Computed values

YPaPt2 [#225] was studied in r²SCAN, where its site magnetic moment (max.) equals 0.77 μ_B, its volume magnetization μ0M equals 0.15 T, its Fermi-level spin polarization magnitude equals 22 % and its energy advantage of parallel spin alignment over the best alternative arrangement equals 21 meV per magnetic atom.
CsVMo2O8 [P-3m1] was studied in PBE, where its average volume per atom equals 20 A^3/atom. Measurements on it find a volume of 18.45 Å³/atom (diffraction).
Within r²SCAN, K3AuSn4 [#59] is found to have a calculated Eg of 0.6 eV.
Within r²SCAN, W4B2C3 [#166] is found to have a density of 14.65 g/cm^3, an energy relative to the most stable decomposition products of 50 meV/atom, an E_coh of 7.65 eV/atom and a total DOS at the Fermi energy of 0.16 per eV per atom.
Within r²SCAN+U, NaCo3F8 [P-1] is found to have an average volume per atom of 12 A^3/atom.
beta-platinum(IV) oxide (no spin) was studied in r²SCAN, where its average volume per atom equals 11 A^3/atom.
Pb2LuTaO6 [R3] was studied in r²SCAN, where its net magnetization equals 0.0 Bohr magnetons per atom.
Within r²SCAN, K2Eu(CO3)2 [#166] is found to have a site magnetic moment (max.) of 6.73 μ_B, a volume magnetization μ0M of 0.50 T and an energy advantage of parallel spin alignment over the best alternative arrangement of 0.0 meV per magnetic atom.